Calculated properties

According to DFT (r2SCAN), CaCoN (P4_2/mmc, No. 131) has a calculated E_gap of 0.19 eV.
At the DFT (r2SCAN) level, HfIrSi (P-62m, No. 189) shows a calculated E_gap of 0.00 eV. Experimentally, HfIrSi (C37 (Co2Si type), Pnma) has a band gap of 0 eV (a metal, no gap).
At the DFT (r2SCAN) level, LiF (P6_3/mmc, No. 194) shows a calculated E_gap of 10.18 eV. In the lab, LiF (Fm-3m) shows a band gap of 13.7 eV (single crystal, optical absorption).
At the hybrid DFT (HSE06) level, CsSrAs (P4/nmm) shows a calculated E_gap of 1.63 eV.
At the DFT (r2SCAN) level, tetragonal SrCuO2 shows a calculated E_gap of 0.00 eV. In the lab, SrCuO2 (phase not stated) shows an optical gap of 1.8 eV (charge-transfer gap).
At the DFT (r2SCAN) level, B2 LuIr (Pm-3m, No. 221) shows a calculated E_gap of 0.00 eV.
According to DFT (r2SCAN), Ba2TcO4 (I4/mmm) has a calculated E_gap of 1.63 eV.
According to hybrid DFT (HSE06), BaSrAl2O5 (P4/mmm, No. 123) has a calculated E_gap of 3.34 eV.
At the hybrid DFT (HSE06) level, Ba2ZnWO6 (Fm-3m) shows a calculated E_gap of 4.51 eV.
According to hybrid DFT (HSE06), K6BeMoO4F6 (R3m, No. 160) has a calculated E_gap of 6.57 eV.
According to DFT (r2SCAN), LaFeCrO6 (P312, No. 149) has a calculated E_gap of 0.09 eV.
According to evGW0, BaMgGeO4 (I-4, No. 82) has a calculated E_gap of 6.86 eV.
According to hybrid DFT (HSE06), Li2MgF4 (Imma) has a calculated E_gap of 9.84 eV.
At the r2SCAN+U level, FeF3 (P6/mmm, No. 191) shows a calculated E_gap of 3.76 eV.
At the DFT (r2SCAN) level, Mn2AsP (P-6m2, No. 187) shows a calculated E_gap of 0.00 eV.
According to DD-r2SCANH, BeAl2O4 (Fd-3m, No. 227) has a calculated E_gap of 10.77 eV. As measured, BeAl2O4 (Pnma) has a band gap of 9.0 eV (single crystal, 300 K, estimate from VUV reflection and luminescence excitation spectra).